Formula	Symmetry	Method	E_form [eV per atom]	expt.
Zr3CuBe5	P-62m	DFT-r2SCAN	-0.2	-
RhHg4	Im-3m	r²SCAN+rVV10	-0.1	-
LiY2I3 (lithium yttrium iodide)	I4/mmm	DFT-r2SCAN	-1.1	-
ordered Ni4Ga0.5Al0.5	P4/mmm	DFT-r2SCAN	-0.3	-
intermetallic LaNiZn	P-62m	DFT-r2SCAN	-0.4	-
Co3Cu5C (cobalt copper carbide)	P-3m1	DFT-r2SCAN	0.1	-
Mo4CdSnB4 (molybdenum cadmium tin boride)	I-42m	DFT-r2SCAN	-0.4	-
Ca3BeV12O32 (calcium beryllium vanadium oxide)	Cm	DFT-HSE06	-2.6	-
Ce4IrO9 (cerium iridium oxide)	Fmmm	DFT-r2SCAN	-3.2	-
Sr2FeScO5 (strontium iron scandium oxide)	Pmc21	r²SCAN+U	-3.0	-
intermetallic ZrCo7Ga16	I4/mmm	DFT-r2SCAN	-0.2	-
SrRh3O6 (strontium rhodium oxide)	Pnma	DFT-r2SCAN	-1.4	-
LuY2PtC	Cmcm	DFT-r2SCAN	-0.8	-
Bi8Mo4O23(O2)	P1	r²SCAN+rVV10	-1.7	-
TlZnO5As	Pnnm	DFT-r2SCAN	-1.2	-
Ag2Te (silver telluride)	P212121	r²SCAN+rVV10	-0.1	Ag2Te (P21/c): formation enthalpy = -36 kJ/mol (298.15 K)
Ni16GdBa14KO32	Pm	r²SCAN+U	-2.0	-
SrGa4O7 (strontium gallium oxide)	C2/c	DFT-HSE06	-2.2	-
LaAuN2	P2/m	DFT-r2SCAN	-0.4	-
zincospiroffite (Zn2Te3O8)	-	HSEsol	-1.2	formation enthalpy = -1722 kJ/mol (powder, 298.15 K, acid-solution calorimetry in 5 N HCl)
W2Be3Si	P4332	DFT-r2SCAN	-0.3	-
Cu2Li4SbAsS8	P1	DFT-r2SCAN	-0.7	-
TiTaAuN (titanium tantalum gold nitride)	P-3m1	DFT-r2SCAN	-1.0	-
ordered Mg0.5Hg0.5SnAs2	I-4	r²SCAN+rVV10	-0.2	-
ZnGeS2	P-3m1	r²SCAN+rVV10	-0.5	-
NdRuO3 (neodymium ruthenium oxide)	Pnma	DFT-r2SCAN	-2.4	-
Pd12Cu4Se3S4	I-43m	DFT-r2SCAN	-0.3	-
LaSiC6	P6/mmm	r²SCAN+D4	-0.2	-
HfRu3C (hafnium ruthenium carbide)	Pm-3m	DFT-r2SCAN	-0.4	-
Lu2Si2O7	Fd-3m	DFT-HSE06	-3.2	-
K2ZrO3 (potassium zirconium oxide)	C2/m	DFT-r2SCAN	-2.7	-
Ag3Si8H8I3	P321	DFT-r2SCAN	0.0	-